First-principles data

Mg₃Cd₄S₅Se₂ (No. 160) (in the Mg₃Zn₄S₅Se₂ lattice) was studied in MACE-MPA-0 (machine-learned potential) (remark: without LO-TO splitting), where its maximum zone-center phonon frequency (no LO-TO splitting) equals 421 cm^-1.

Cu₂SiS₃ (No. 44) was studied in LDA, where its average volume per atom equals 16.7 Å^3/atom.

Sc₂SnSi₃O₁₁ (No. 1) was studied in SevenNet-l3i5+D3(BJ) (machine-learned potential), where its ΔEf equals -2.70 eV atom⁻¹.

TiVGe (No. 139) was studied in SevenNet-0 (machine-learned potential), where its ΔEf equals -0.58 eV atom⁻¹.

V₂ZrS₅Te (No. 156) was studied in LDA, where its N(E) within ~0.2 eV of EF equals 0.684 states/eV per atom, its electron spin polarization in an energy window around EF equals -31.11 % and its largest local magnetic moment (spin contribution) equals 0.644 Bohr magnetons.

SrCd₂O₃ (No. 71) was studied in PBEsol, where its incompressibility equals 105 GPa.

Within r2SCAN, HfNi₄Ga (No. 65) is found to have a N(E) within ~0.2 eV of EF of 0.622 states/eV per atom, a polarization-averaged intraband plasma energy of 4.709 eV and a ⟨ρλ⟩ (orientational average) of 9.960 10⁻¹⁶ Ω m².

Within r2SCAN, calcium oxide (+1.6% strain applied along the [110] axis) (remark: without LO-TO splitting) is found to have a maximum zone-center phonon frequency (no LO-TO splitting) of 293 cm^-1. Measurements on unstrained CaO (Fm-3m) find a highest zone-centre phonon of 311 cm⁻¹.

Within OFR2, ordered Si₀.₅Ge₀.₂₅Sn₀.₂₅ (No. 160) (4 GPa) is found to have an average volume per atom of 22.6 Å^3/atom.

Within r2SCAN, ordered Cd₀.₂Hg₀.₆Zn₀.₂Se (No. 44) (8 GPa) is found to have a calculated direct band gap of 0.225 eV.

titanium ditelluride (No. 139) was studied in r2SCAN+SOC, where its N(E) within ~0.2 eV of EF equals 0.692 states/eV per atom, its largest local magnetic moment (spin contribution) equals 1.338 Bohr magnetons and its maximum on-site orbital magnetic moment (absolute value) equals 0.024 Bohr magnetons.

Within PBEsol, Ag₃InGa₂O₆ (No. 12) is found to have an incompressibility of 143 GPa.

Within SCAN+rVV10, Ca₂Pd₃Ga (No. 166) is found to have a N(E) within ~0.2 eV of EF of 0.384 states/eV per atom.

Pd₃CuAu₂In₆ (No. 148) was studied in MACE-MPA-0 (machine-learned potential), where its average volume per atom equals 21.6 Å^3/atom.

Within r2SCAN, ordered Mg₀.₅Hg₀.₅GeAs₁.₅P₀.₅ (No. 1) is found to have a reciprocal of the direction-averaged inverse hole effective mass of 0.145 m_0.

Within PBEsol+D3(BJ), Cs₅AgBr₄ (No. 139) is found to have an average volume per atom of 44.4 Å^3/atom.